DFT results

NbP (niobium phosphide) [#187] by BLYP => density of states within about 0.2 eV of the Fermi level 0.344 states/eV per atom
Cd3SSeTe [Cm] by PET-OMAD-S (machine-learned potential) => bulk modulus 49 GPa
ordered LuIn0.5Ga0.5O3 [#164] by mBJ => hole mass (harmonic mean over directions) 1.234 m_e
NaSrP [P-62m], -0.5% biaxial strain in the (0001) plane by PET-MAD-S 1.6 (machine-learned potential) => volume 25.1 Å³ per atom
PtMo3Se5Te3 [#156] by rev-vdW-DF2 => density of states within about 0.4 eV of the Fermi level 0.236 states/eV per atom
NbSiC2 [#160] by MACE-MPA-0 (machine-learned potential) (remark: without LO-TO splitting) => highest zone-center phonon frequency 607 cm⁻¹
PdAgCuBi [#156] by DFT-LDA => density of states within about 0.2 eV of the Fermi level 0.396 states/eV per atom
ordered Ga0.5Al0.5P0.5Sb0.5 [#160], (0001) biaxial strain, ε = -0.75% by GGA-PBEsol => lattice constant a 4.068 Å, lattice constant c 20.27 Å, density 4.277 g/cm³, mean distance to the nearest neighbour 2.438 Å, shortest distance from Ga to its first shell of neighbours 2.452 Å, longest distance from Ga to its first shell of neighbours 2.635 Å
ordered Sn0.5Si0.5C [#156] by GGA-PBEsol => static dielectric constant 12.0
ordered IrGe0.25Si0.75 [#6] by GGA-PBE => volume 14.8 Å³ per atom
GeSe (germanium selenide), two-dimensional structure, +4.8% uniaxial strain along the shortest lattice vector, other dimensions fixed by DFT-LDA => electron affinity 4.00 eV
ordered AlP0.5Sb0.5 [#160], (0001) biaxial strain, ε = -0.5% by GW (G0W0 from PBE) => calculated band gap 1.17 eV
CsSrCl3 (cesium strontium chloride) [#8] by r2SCAN meta-GGA => calculated smallest direct gap 5.923 eV
clausthalite (lead selenide), biaxially strained by +2% in the (111) plane, cell otherwise fixed by GGA-PBEsol => lowest optical phonon at the zone centre (negative if imaginary) 29.91 cm⁻¹
Ga4Al2P3Sb3 [#115], P-4m2-ordered, unlike-pair fraction 44% by MACE-MPA-0+D3(BJ) (machine-learned potential) => formation energy -0.23 eV per atom
FePtNi2 [#47] by SevenNet-l3i5 (machine-learned potential) => shear modulus (Hill average) 61.32 GPa, Young's modulus (Hill average) 166.6 GPa, Poisson's ratio (Hill average) 0.358, longitudinal speed of sound in a polycrystal 4.734 km/s, transverse speed of sound in a polycrystal 2.226 km/s, elastic Debye temperature 322.6 K
KLaHf2O6 [#121], uniaxial [001] strain of +1.5% by GGA-PBEsol => lowest optical phonon at the zone centre (negative if imaginary) -78.16 cm⁻¹
SiSb2 [#205] by DFT-LDA => formation energy 0.19 eV per atom
GeTiCSn [#160] by DFT-LDA => formation energy 0.29 eV per atom
V2SSe2 [P-3m1] by RPBE => net magnetic moment 0.80 μB per atom
chalcopyrite copper aluminum disulfide [#122], uniaxial [100] strain of -1% by GGA-PBE => mean electron effective mass 0.21 electron masses [experiment: unstrained CuAlS2 (I-42d): electron mass 0.12 m_e (single crystal, exciton reflectivity analysis)]
vacancy-ordered double perovskite cesium tin(IV) chloride [#225] by GLLB-SC => calculated smallest direct gap 5.035 eV [experiment: optical gap 4.4 eV (cubic vacancy-ordered perovskite, powder, optical absorption)]
NaO [Immm] by r2SCAN+D3(BJ) => hole mass (harmonic mean over directions) 2.788 m_e
TaNb2CN2 [Imm2], -1.5% biaxial strain in the (001) plane by GGA-PBEsol => volume 10.6 Å³ per atom
NaLiO4 [P2/m] by PBE+D3(BJ) (remark: doubtful: it includes the strain energy of another functional's geometry) => formation energy -0.86 eV per atom
AlBN2 [P-6m2] by B3PW91 => calculated smallest direct gap 3.913 eV
Pb3CGe2 [P3m1] by LAK => formation energy 0.76 eV per atom
Zr2HfN3 [#164], keeping the Zr2TiN3 lattice by MACE-MPA-0 (machine-learned potential) => shear modulus (Hill average) 156.2 GPa, Young's modulus (Hill average) 410.1 GPa, elastic constant C11 561.6 GPa, elastic constant C12 245.6 GPa, elastic constant C13 288.7 GPa, elastic constant C33 514.3 GPa
HfSn3O8 [P-4m2] by MACE-MPA-0 (machine-learned potential) => formation energy -2.16 eV per atom
MoW2Se9 [Cmmm] by PBE+rVV10L => density of states within about 0.4 eV of the Fermi level 0.782 states/eV per atom
c-sodium tetraselenophosphate by r2SCAN meta-GGA (remark: without LO-TO splitting) => highest zone-center phonon frequency 412 cm⁻¹
SiO2 (silica) [#140] by PBE+D3(BJ) (remark: without LO-TO splitting) => highest zone-center phonon frequency 1016 cm⁻¹ [experiment: SiO2 (rutile (stishovite), P42/mnm): highest zone-centre phonon 967 cm⁻¹ (Raman scattering)]